* Pt5PdGe3 in Amm2: DFT-PBEsol density of states within about 0.2 eV of the Fermi energy 0.242 states/eV per atom
* L21 TaCo2Al, (001) biaxial strain, ε = -1%: DFT (r2SCAN) density of states within about 0.2 eV of the Fermi energy 0.202 states/eV per atom, mean Fermi speed 4.824 10⁵ m/s, spin polarisation of the electronic states near the Fermi level 100 %, largest local magnetic moment (spin contribution) 1.157 μ_B, strain energy E_s 3.012 meV per atom, mean in-plane stress (negative in compression) -3.563 GPa; vs measured: unstrained TaCo2Al (Fm-3m): ordered moment = 0.75 μB (for Co)
* PtMnPb2O6 in R-3: DFT (r2SCAN) density of states within about 0.2 eV of the Fermi energy 0.239 states/eV per atom, spin polarisation of the electronic states near the Fermi level 54.46 %, largest local magnetic moment (spin contribution) 3.193 μ_B
* CoIn6 in P4/mmm: DFT (LDA) density of states within about 0.2 eV of the Fermi energy 0.635 states/eV per atom
* TiPd in P4/nmm: MS2 density of states within about 0.2 eV of the Fermi energy 1.110 states/eV per atom, mean Fermi speed 2.537 10⁵ m/s
* UCo4Sn in F-43m, +1.5% uniaxial strain along [111]: DFT (r2SCAN) density of states within about 0.2 eV of the Fermi energy 1.094 states/eV per atom, strain energy E_s 1.868 meV per atom, σ (uniaxial, tension positive) 2.867 GPa
* SnSbO4 in I-4m2, with the lattice vectors of SnBiO4: DFT (LDA) density of states within about 0.2 eV of the Fermi energy 0.220 states/eV per atom
* WRu2Ga in P4/mmm: r2SCAN-L density of states within about 0.2 eV of the Fermi energy 0.630 states/eV per atom, mean Fermi speed 4.661 10⁵ m/s
* FeIr2Zn in P4/mmm: DFT-PBEsol (remark: not the ground state) density of states within about 0.2 eV of the Fermi energy 0.882 states/eV per atom, mean Fermi speed 3.874 10⁵ m/s, spin polarisation of the electronic states near the Fermi level 17.65 %, arithmetic mean of the Voigt and Reuss shear moduli 109.6 GPa, isotropic Young's modulus in the Voigt–Reuss–Hill (VRH) scheme 286.3 GPa, elastic stiffness coefficient c11 430.9 GPa
* MoP2 in C2/m, uniaxial strain ε = -1.2% along [001]: r2SCAN+SOC density of states within about 0.2 eV of the Fermi energy 0.242 states/eV per atom, strain energy E_s 2.266 meV per atom, σ (uniaxial, tension positive) -3.848 GPa
* TaMoCo3Al3 in Pmm2: v2-sregTM density of states within about 0.2 eV of the Fermi energy 0.651 states/eV per atom, spin polarisation of the electronic states near the Fermi level -13.53 %, largest local magnetic moment (spin contribution) 1.505 μ_B
* Ta2W3Mo2 in R-3m, (0001) biaxial strain, ε = +1%: DFT-PBEsol density of states within about 0.2 eV of the Fermi energy 0.417 states/eV per atom, strain energy E_s 4.207 meV per atom, mean in-plane stress (negative in compression) 4.168 GPa
* Mg2Au3Ag4 in C2/m, pressurized to 5 GPa: MS-PBEl density of states within about 0.2 eV of the Fermi energy 0.229 states/eV per atom
* UZn2Ge2 in I4/mmm: r2SCAN-L density of states within about 0.2 eV of the Fermi energy 0.493 states/eV per atom, spin polarisation of the electronic states near the Fermi level 33.26 %, largest local magnetic moment (spin contribution) 2.348 μ_B
* CdAsI in P2_1/m: rVV10 density of states within about 0.2 eV of the Fermi energy 0.191 states/eV per atom, arithmetic mean of the Voigt and Reuss shear moduli 6.29 GPa, isotropic Young's modulus in the Voigt–Reuss–Hill (VRH) scheme 17.32 GPa, ν_VRH 0.376
* NiGe in P6_3/mmc: SCAN density of states within about 0.2 eV of the Fermi energy 0.456 states/eV per atom, mean Fermi speed 7.110 10⁵ m/s
* CaPdAs in P-6m2: GW (G0W0 from PBEsol) density of states within about 0.2 eV of the Fermi energy 0.426 states/eV per atom, mean Fermi speed 6.434 10⁵ m/s
* MgZr4N5 in I4/m: optB88-vdW density of states within about 0.2 eV of the Fermi energy 0.228 states/eV per atom
* V2CrMo in P4/mmm: hybrid DFT (HSE06) density of states within about 0.2 eV of the Fermi energy 0.653 states/eV per atom, mean Fermi speed 6.375 10⁵ m/s
* Cr3Pt2Pd5 in P4/mmm: DFT-PBEsol density of states within about 0.2 eV of the Fermi energy 1.036 states/eV per atom, spin polarisation of the electronic states near the Fermi level 6.42 %, largest local magnetic moment (spin contribution) 0.540 μ_B
* Fe9Ge in C2/m: DFT (r2SCAN) density of states within about 0.2 eV of the Fermi energy 0.387 states/eV per atom, spin polarisation of the electronic states near the Fermi level -5.54 %, largest local magnetic moment (spin contribution) 2.581 μ_B
* ZrAgPb in I4/mmm: DFT (r2SCAN) density of states within about 0.2 eV of the Fermi energy 0.322 states/eV per atom
* VPt7 in Fm-3m, pressurized to 4 GPa: DFT (LDA) density of states within about 0.2 eV of the Fermi energy 1.427 states/eV per atom, spin polarisation of the electronic states near the Fermi level 26.24 %, largest local magnetic moment (spin contribution) 1.014 μ_B
* LaRh2O6 in P-31m, (10-10) biaxial strain, ε = -1.2%: DFT (r2SCAN) density of states within about 0.2 eV of the Fermi energy 0.289 states/eV per atom, spin polarisation of the electronic states near the Fermi level -72.86 %, largest local magnetic moment (spin contribution) 0.812 μ_B, strain energy E_s 2.349 meV per atom, mean in-plane stress (negative in compression) -2.073 GPa
* CrMg6 in Fm-3m: MS-PBEl (remark: not the ground state) density of states within about 0.2 eV of the Fermi energy 0.442 states/eV per atom, largest local magnetic moment (spin contribution) 3.861 μ_B
* TiWNiSi3 in Amm2: BEEF-vdW density of states within about 0.2 eV of the Fermi energy 0.516 states/eV per atom
* BaAgGa3 in I4mm: TM (remark: doubtful: the cell isn't fully relaxed) density of states within about 0.2 eV of the Fermi energy 0.420 states/eV per atom
* Mg3Pt2Ga4 in C2/m: WC density of states within about 0.2 eV of the Fermi energy 0.268 states/eV per atom
* Zr2IrSi2 in Immm: TPSS (remark: doubtful: the average over energy may be far from the value at the Fermi level itself, and can even change the other way) density of states within about 0.2 eV of the Fermi energy 0.547 states/eV per atom
* Pd5Zn3 in Cmmm, (010) biaxial strain, ε = +1.5%: OFR2 density of states within about 0.2 eV of the Fermi energy 0.369 states/eV per atom
* Pd2Pt2Al in I4/mmm, +3% uniaxial strain along [100], other dimensions held: DFT-PBEsol density of states within about 0.2 eV of the Fermi energy 1.030 states/eV per atom, strain energy E_s 10.75 meV per atom, σ (uniaxial, tension positive) 7.641 GPa
* MoReSe4 in P-6m2: LAK density of states within about 0.2 eV of the Fermi energy 0.331 states/eV per atom, spin polarisation of the electronic states near the Fermi level 98.83 %, largest local magnetic moment (spin contribution) 1.099 μ_B